Calculated properties

| Formula | Symmetry | Case | experimental value | Theory | Remark | Atomic volume [Å³/atom] |
|---|---|---|---|---|---|---|
| orthorhombic Ge1 O4 Ti1 | Pmc2$_1$ | - | - | GGA-PBEsol | doubtful: two programs disagree under PBEsol | 13.4 |
| rhombohedral ordered In$_{0.75}$Ga$_{0.25}$Se$_{0.5}$S$_{0.5}$ | R3m | under biaxial strain of +2% in the (0001) plane | - | PET-OMat-S+D3(BJ) (machine-learned potential) | - | 27.2 |
| monoclinic Na4 Pd1 Pt1 Se4 | Cm | - | - | SevenNet-0 (machine-learned potential) | - | 23.3 |
| monoclinic Al2 Te3 | Cc | P = 0.5 GPa | - | PET-OMat-S (machine-learned potential) | - | 32.4 |
| MoRu3 | Pm-3m | - | - | r²SCAN | - | 14.0 |
| orthorhombic Al1 Cl1 O1 | Pmmn | - | volume = 16.71 Å³/atom (diffraction) | rev-vdW-DF2 | - | 14.9 |
| rhombohedral Nb3 Ta2 V1 | R$\bar{3}$m | - | - | HSE | - | 17.5 |
| Fe2Rh6AlGa3 | I4mm | - | - | r²SCAN | - | 13.4 |
| YHf2N3 | P-3m1 | +2% uniaxial strain along [0001] | - | mBEEF | - | 12.3 |
| MgAuGa | F-43m | - | MgAuGa (P-62m): volume = 17.62 Å³/atom (296 K, diffraction) | r²SCAN | - | 19.8 |
| orthorhombic Ag2 S3 Sb1 | Imm2 | - | - | optB88-vdW | - | 23.8 |
| hexagonal Ca1 Pb1 Zn1 | P6$_3$mc | P = 0.5 GPa | - | r²SCAN | - | 24.5 |
| PdMgSn | F-43m | - | - | HSE03 | - | 20.9 |
| Pt7Zn | Fm-3m | - | - | HSE | - | 14.9 |
| tetragonal Cd1 F2 I2 Rb2 | I4/mmm | under biaxial strain of -1.5% in the (001) plane | - | GGA-PBEsol | - | 27.4 |
| orthorhombic Ir1 Rh1 W2 | Pmm2 | - | - | HSE12 | - | 14.5 |
| tetragonal C3 Mo1 Nb1 Ta1 | P4mm | - | - | AM05 | - | 10.7 |
| orthorhombic Ca1 Ge2 Mg5 O2 | Imm2 | - | - | HISS | - | 15.8 |
| TiAs | P4/nmm | - | - | HSE | - | 16.8 |
| CaTaNbO6 | Cm | - | - | AM05 | - | 13.8 |
| rhombohedral Cu4 P2 Sr1 | R$\bar{3}$m | - | - | r²SCAN | - | 15.6 |
| BaAlGaSiSe6 | P1 | - | - | PET-OMat-S (machine-learned potential) | - | 27.9 |
| tetragonal Na1 O1 | P4$_2$/mnm | - | Na1 O1 (P-62m): volume = 12.48 Å³/atom (diffraction) | WC | - | 15.5 |
| hexagonal Ga1 Hf1 Pt2 | P6$_3$/mmc | under biaxial strain of -0.75% in the (11$\bar{2}$0) plane | - | GGA-PBEsol | - | 16.6 |